First-principles data

Task: estimate the optPBE-vdW result for Ti8ZnCd (Cmmm).
Answer: DOS within ~0.4 eV of E$_{F}$ 1.268 states/eV per atom and energy relative to the composition-weighted average of Ti$_{4}$Zn and Ti$_{4}$Cd in their I4/mmm forms 13.57 meV per atom

Q: What does PBEsol give for KRhO2 (Fd-3m)?
A: The ε(0) is 10.8.

Experiment gives unstrained Li2O (Fm-3m) a volume of 8.26 Å³/atom (diffraction).
Q: What does rigid-ion Morse (force field) give for Li2O (Fm-3m) (+3% uniaxial strain along [111])?
A: The average volume per atom is 8.4 Å³ per atom.

Q: What does PET-OMat-S+D3(BJ) (machine-learned potential) give for ordered Sc$_{0.25}$In$_{0.25}$Al$_{0.5}$N (P$\bar{4}$m2, no. 115)?
A: The elastic constant C$_{44}$ is 83.22 GPa, the VRH Poisson's ratio is 0.319, the speed of sound (longitudinal, polycrystalline) is 7.538 km/s, the transverse acoustic velocity v$_{T}$ in polycrystalline form is 3.887 km/s and the Θ$_{D}$ (elastic) is 557.5 K.

Task: estimate the PET-MAD-S 1.6 (machine-learned potential) result for HfW$_{2}$N$_{2}$ (Immm, no. 71) (remark: without LO-TO splitting).
Answer: top zone-centre optical mode 545 cm^-1

Q: What does PBEsol give for ordered Rb$_{0.5}$Cs$_{0.5}$YSe$_{2}$ (P$\bar{6}$m2, no. 187) (remark: without LO-TO splitting)?
A: The top zone-centre optical mode is 225 cm^-1.

Q: What does PET-OMAD-S (machine-learned potential) give for Pb4SnSTe4 (R-3m) (+2% biaxial strain in the (10-10) plane) (remark: without LO-TO splitting)?
A: The top zone-centre optical mode is 180 cm^-1.

When unstrained RuAs2 (Pnnm) is measured, the thermal conductivity is 16 W/(m K) (polycrystal, 295 K, laser flash).
Task: estimate the PET-OMat-S+D3(BJ) (machine-learned potential) result for marcasite-type RuAs2 (Pnnm) (+1% uniaxial strain along [001]).
Answer: Tr(κ$_{L}$)/3 at 300 K 35.02 W/(m·K) and mean phonon thermal conductivity κ$_{ph}$ at 300 K, excluding phonon-isotope scattering 37.26 W/(m·K)

Task: estimate the r2SCAN+D3(BJ) result for NbMoSe$_{3}$Te (P3m1, no. 156) ((0001) plane strained biaxially by -2%) (remark: without LO-TO splitting).
Answer: top zone-centre optical mode 317 cm^-1

Q: What does GLLB-SC give for ordered Cd$_{0.75}$Zn$_{0.25}$Se (Amm2, no. 38)?
A: The calculated band-gap energy is 1.41 eV.

Task: estimate the HSE06 result for CsK$_{2}$Cl$_{3}$ (P$\bar{3}$m1, no. 164) (remark: without LO-TO splitting).
Answer: top zone-centre optical mode 172 cm^-1

Q: What does HSE06 give for CaLaZnTaO$_{6}$ (Cm, no. 8)?
A: The calculated direct gap E$_{g}$,dir is 5.672 eV.

In the lab, Mg2GeO4 (spinel, Fd-3m) shows an optical gap of 5.1 eV (film, spectroscopic ellipsometry).
Task: estimate the QSGW result for Mg$_{2}$GeO$_{4}$ (magnesium orthogermanate) (Fd$\bar{3}$m, no. 227).
Answer: calculated direct gap E$_{g}$,dir 7.449 eV

Q: What does HSE06+BSE give for rutile-type calcium bromide?
A: The E$_{B}$ of the lowest-lying direct exciton is 1.088 eV and the n at 589 nm including e–h interaction is 1.945.

Task: estimate the r2SCAN+D3(BJ) result for BaSrLaTaO$_{6}$ (Cm, no. 8).
Answer: average volume per atom 15.5 Å³ per atom

Task: estimate the r²SCAN result for ordered AlP$_{0.75}$Sb$_{0.25}$ (R3m, no. 160) (uniaxial [0001] strain of -1.2%).
Answer: average transverse strain 0.248 %

Q: What does rSCAN give for MgRhPdZn (F-43m)?
A: The formation energy is -0.61 eV/atom.

Q: What does vdW-DF-cx give for Sn$_{2}$CuIn (P4/mmm, no. 123)?
A: The DOS within ~0.2 eV of E$_{F}$ is 0.417 states/eV per atom.

Q: What does LDA give for Sc$_{3}$CuGa$_{2}$AlGe$_{2}$ (Amm2, no. 38)?
A: The DOS within ~0.2 eV of E$_{F}$ is 0.472 states/eV per atom.

Task: estimate the DD-r2SCANH result for Sr2CdAsSb (Cmc21).
Answer: calculated band-gap energy 1.17 eV

Task: estimate the LDA result for NiIn$_{2}$ (Fm$\bar{3}$m, no. 225) (remark: doubtful).
Answer: DOS within ~0.4 eV of E$_{F}$ 0.388 states/eV per atom

Task: estimate the SOGGA11 result for IrSnSe (P2$_{1}$/c, no. 14) (remark: doubtful: it includes the strain energy of another functional's geometry).
Answer: formation energy -0.51 eV/atom

Q: What does PET-OMAD-S (machine-learned potential) give for CsLiZnTe$_{2}$ (I$\bar{4}$m2, no. 119)?
A: The elastic constant C$_{44}$ is 14.39 GPa, the VRH Poisson's ratio is 0.225, the speed of sound (longitudinal, polycrystalline) is 2.814 km/s, the transverse acoustic velocity v$_{T}$ in polycrystalline form is 1.677 km/s and the Θ$_{D}$ (elastic) is 177.9 K.

Q: What does PET-OMAD-S (machine-learned potential) give for rock-salt ScP (Fm-3m)?
A: The VRH Poisson's ratio is 0.256, the speed of sound (longitudinal, polycrystalline) is 7.161 km/s, the transverse acoustic velocity v$_{T}$ in polycrystalline form is 4.102 km/s and the Θ$_{D}$ (elastic) is 517.2 K.

Task: estimate the HISS result for Ta$_{2}$Mo$_{5}$ (I4/mmm, no. 139) (remark: without LO-TO splitting).
Answer: top zone-centre optical mode 299 cm^-1

Q: What does r²SCAN give for Cs3LaLu2S6 (Cm)?
A: The ε(0) is 12.0.

When LaI3 (Cmcm) is measured, the band gap is 3.3 eV.
Task: estimate the rev-vdW-DF2 result for LaI$_{3}$ (lanthanum triiodide) (Cmcm, no. 63).
Answer: calculated band-gap energy 1.76 eV

Q: What does PET-MAD-S 1.6 (machine-learned potential) give for Al$_{2}$InGaNSb$_{3}$ (Amm2, no. 38)?
A: The average volume per atom is 27.5 Å³ per atom.

Task: estimate the PBEsol result for Pd$_{3}$Si (C2/m, no. 12).
Answer: bulk modulus K 185 GPa

Q: What does vdW-DF3-opt1 give for RhPt2Al2 (P-3m1)?
A: The DOS within ~0.2 eV of E$_{F}$ is 0.218 states/eV per atom.

Task: estimate the r²SCAN result for ordered Sn$_{0.75}$Ge$_{0.25}$O$_{2}$ (P$\bar{4}$m2, no. 115) (under an applied pressure of 2.5 GPa).
Answer: ε(0) 13.3

Q: What does LDA give for SrHfP$_{2}$ (R$\bar{3}$m, no. 166)?
A: The DOS within ~0.2 eV of E$_{F}$ is 0.161 states/eV per atom and the mean carrier speed at the Fermi energy is 6.048 10⁵ m/s.